Computed values

cubic ordered Cd₀.₂₅Zn₀.₇₅Se in #215, +0.8% biaxial strain parallel to (001) / HSE06@PBE / computed band-gap energy 1.96 eV; vs experiment: Cd0.25Zn0.75Se (alloy, F-43m): band gap 2.46 eV (film, 15 K, photoluminescence)
orthorhombic zirconia in #62 / PBE0@PBE / computed band-gap energy 7.01 eV; vs experiment: ZrO2 (phase not stated): band gap 5.8 eV (gate oxide)
trigonal GaBNP in #156, at a pressure of 5 GPa / GW (G₀W₀@PBE) / computed band-gap energy 1.48 eV
rhombohedral ordered Al₀.₅Ga₁.₅O₃ in #146, +3% biaxial strain parallel to (0001) / HSE06@PBE / computed band-gap energy 4.01 eV; vs experiment: Al0.5Ga1.5O3 (alloy, monoclinic beta, C2/m): band gap 5.15 eV (film, XPS energy loss onset)
rhombohedral NiSnBr₆ in #146 / rev-vdW-DF2 / computed band-gap energy 0.99 eV
monoclinic Zr₆TiGeO₁₆ in #5 / revTPSS / computed band-gap energy 3.64 eV
trigonal ordered Mg₀.₅Zn₀.₅O in #156, -3% biaxial strain parallel to (0001) / HSE06@PBE / computed band-gap energy 3.60 eV; vs experiment: Mg0.5Zn0.5O (alloy, P63mc): band gap 4.5 eV (film)
monoclinic ordered In₀.₇₅Al₀.₂₅N in #6 / HSE06@PBE / computed band-gap energy 1.20 eV
KLiTa2O6 in Cmmm / GGA-PBE / computed band-gap energy 2.10 eV
tetragonal ordered Ge₀.₂₅Si₀.₇₅O₂ in #115, at a pressure of 9 GPa / GGA-PBE / computed band-gap energy 5.10 eV
wurtzite BP in P63mc / HSEsol / computed band-gap energy 1.56 eV; vs experiment: BP (F-43m): band gap 2.0 eV (298 K)
GaIn2BN4 in Cm, at 6 GPa / LDA / computed band-gap energy 0.46 eV
Sn4S2TeSe in Pm / HSE / computed band-gap energy 0.61 eV
PtV2P2Br2 in C2/m, +2% uniaxial strain along [100] / WC / computed band-gap energy 0.00 eV
orthorhombic ordered Ge₀.₂₅Si₀.₇₅ in #42, -1% biaxial strain parallel to (100) / GGA-PBE (remark: doubtful: the gap is so narrow that the bands may be crossed or inverted) / computed band-gap energy 0.14 eV
Gd2RuMnO6 in Fm-3m / HSE03 / computed band-gap energy 0.00 eV
MoSTe, atomically thin sheet, uniaxial ε = -2% along the shortest lattice translation / HSE06@PBE / computed band-gap energy 1.58 eV
tetragonal MgSr₂TeO₆ in #123, at a pressure of 6 GPa / HSE03 / computed band-gap energy 0.25 eV
cubic thallium lead iodide in #221, at the lattice parameters of CsPbI₃ / revPBE / computed band-gap energy 1.64 eV; vs experiment: unstrained TlPbI3 (Cmcm): band gap 2.3 eV (indirect)
ordered GaTe₀.₅Se₀.₅, atomically thin sheet / r²SCAN / computed band-gap energy 1.71 eV
rhombohedral Y₂Sc₅N₇ in #166 / vdW-DF-cx / computed band-gap energy 0.00 eV
tetragonal KFe₂As₂ in #139, uniaxial strain ∥ [110]: -4.5% / rev-vdW-DF2 / computed band-gap energy 0.00 eV; vs experiment: unstrained KFe2As2 (I4/mmm): band gap 0 eV (a metal, no gap)
tungsten diselenide, atomically thin sheet / HSE03 / computed band-gap energy 2.01 eV
orthorhombic Hf₂TiMoSi₄ in #47, at a pressure of 12 GPa / PW91 / computed band-gap energy 0.00 eV
cubic ordered Hf₀.₂₅Zr₀.₇₅S₂ in #215 / HSE06@PBE / computed band-gap energy 2.10 eV
La2Y2Sc2O9 in P3m1 / r²SCAN / computed band-gap energy 3.25 eV
tetragonal ordered Ba₀.₅Sr₀.₅O in #123 / PBEsol+D3(BJ) / computed band-gap energy 1.95 eV
Cu2NiSn in Cmcm / LDA / computed band-gap energy 0.00 eV
A15 V3Pb in Pm-3n, +1.6% uniaxial strain along [111] / SCAN / computed band-gap energy 0.00 eV; vs experiment: unstrained V3Pb (A15, Pm-3n): band gap 0 eV (a metal, no gap)
orthorhombic CsGeClI₂ in #47 / PBEsol0 / computed band-gap energy 3.18 eV
tetragonal LiIn₃As₂Se₂ in #115 / HSE / computed band-gap energy 0.95 eV
cubic Ta₄GeC₃ in #215, uniaxial strain ∥ [001]: +1% / LDA / computed band-gap energy 0.00 eV